Computed values

TaNbIn (I4mm, #107); DFT (r2SCAN); DOS within ~0.2 eV of E<sub>F</sub> 0.673 states/eV per atom; average electron speed at the Fermi level 4.049 10⁵ m/s; unscreened plasma energy averaged over polarisation directions 4.271 eV; bare in-plane plasma frequency ω<sub>p</sub>,ab 4.938 eV; direction-averaged ρλ 12.72 10⁻¹⁶ Ω m²; basal-plane ρλ 9.458 10⁻¹⁶ Ω m²
nickel cyanamide (P-6m2, #187), under an applied pressure of 16 GPa; DFT (PBEsol); cell volume per atom 8.2 Å³ per atom; vs lab value: NiCN2 (P63/mmc) at ambient pressure: volume = 9.98 Å³/atom (293 K, diffraction)
ScYS<sub>3</sub> (R3c, #161); PET-OMat-S (machine-learned potential); frequency of the lowest Γ-point optical mode (negative values denote imaginary frequencies) 96.25 cm^-1
LiZrAsO<sub>5</sub> (C2/c, #15); r²SCAN+rVV10; average electron effective mass 0.62 m_e
Cu4TiTe3S (Cm); DFT (PBEsol); average electron effective mass 0.72 m_e
Ta8Zr3Nb (C2/m); DFT (PBEsol); D<sub>calc</sub> 13.43 g/cm³; ⟨d<sub>NN</sub>⟩ 2.822 Å; a-axis length 9.409 Å; cell parameter along the b axis 9.399 Å; length of lattice vector c 5.590 Å; angle between the a and c axes of the conventional cell 114.9 degrees
ordered In<sub>0.5</sub>Ga<sub>0.5</sub>S (P3m1, #156); DFT-LDA; ΔE<sub>f</sub> -0.63 eV/atom
Na<sub>2</sub>ZnSiSe<sub>4</sub> (I-42m, #121); PBEsol+D4; compression modulus 35 GPa
TiSnO<sub>4</sub> (Cmmm, #65); DFT-LDA; computed VBM–CBM gap 1.51 eV
LaPt2CuSi2 (P-3m1); MACE-MPA-0 (machine-learned potential) (remark: without LO-TO splitting); maximum zone-center phonon frequency (no LO-TO splitting) 282 cm^-1
KLi<sub>2</sub>SeCl (I4mm, #107); PET-OMAD-S (machine-learned potential) (remark: doubtful: the cell is unstable against strain in DFT); C<sub>11</sub> 48.64 GPa; C<sub>12</sub> 4.70 GPa; C<sub>13</sub> 8.57 GPa; C<sub>33</sub> 28.76 GPa; C<sub>44</sub> -1.92 GPa
ZnAl<sub>2</sub>SiN<sub>4</sub> (I-42m, #121), at the lattice parameters of ZnAl<sub>2</sub>GeN<sub>4</sub>; DFT (r2SCAN); computed E<sub>g</sub>^dir 4.007 eV
HfNiP (P-6m2, #187), (0001)-plane biaxial strain: -2.4%; PET-OMAD-S (machine-learned potential); cell volume per atom 13.8 Å³ per atom
ordered YAgTe<sub>1.5</sub>Se<sub>0.5</sub> (Cm, #8); DFT (PBEsol); cell volume per atom 27.0 Å³ per atom
Ba<sub>2</sub>CuO<sub>3</sub> (Immm, #71); DFT-LDA; DOS within ~0.2 eV of E<sub>F</sub> 0.113 states/eV per atom
hcp gold (P6<sub>3</sub>/mmc, #194); PET-OMAD-S (machine-learned potential); G<sub>VRH</sub> 26.12 GPa; Young's modulus (Voigt–Reuss–Hill average) 74.35 GPa; energy relative to fcc 5.08 meV/atom; Hill-averaged Poisson ratio 0.423; longitudinal acoustic velocity (polycrystalline average) 3.189 km/s; shear sound speed (polycrystalline) 1.164 km/s; vs lab value: Au (Fm-3m): shear modulus = 27 GPa (approximate value), longitudinal speed of sound = 3240 m/s, or 3.24 km/s (293 K, hard-drawn); Au (fcc, Fm-3m): Young's modulus = 78.5 GPa (hard-drawn metal); Au (phase not stated): Poisson's ratio = 0.42 (form not known), transverse speed of sound = 1.2 km/s (293 K, isotropic solid)